compound; space group; case; theory; volume [Å³/atom]; lab value
SiC; P-6m2, hexagonal; -; RPBE; 9.3; SiC (27-layer polytype, R3m): volume = 10.34 Å³/atom (diffraction)
osbornite (TiN); -; +0.8% [111] uniaxial strain; MEAM (force field); 9.6; unstrained TiN (Fm-3m): volume = 9.51 Å³/atom (diffraction)
α-CsCl; Pm-3m, cubic; -; PET-MAD-S 1.6+D3(BJ) (machine-learned potential); 34.7; volume = 34.84 Å³/atom (diffraction)
t-ZrO2; -; +2.4% equibiaxial strain in (001); PET-OMAD-S (machine-learned potential); 11.5; unstrained ZrO2 (P42/nmc): volume = 11.13 Å³/atom (diffraction)
Ta6VSiC4; P-6m2, hexagonal; -; DFT-r2SCAN; 13.1; -
LiPbH3; Pm-3m, cubic; -; DFT-PBEsol; 10.5; -
GeSi2N4; P2_1/m, monoclinic; +1% equibiaxial strain in (100); GFN1-xTB (tight binding); 12.0; -
AsSbCl3I3; P3, trigonal; -; PBE+D3(BJ); 34.6; -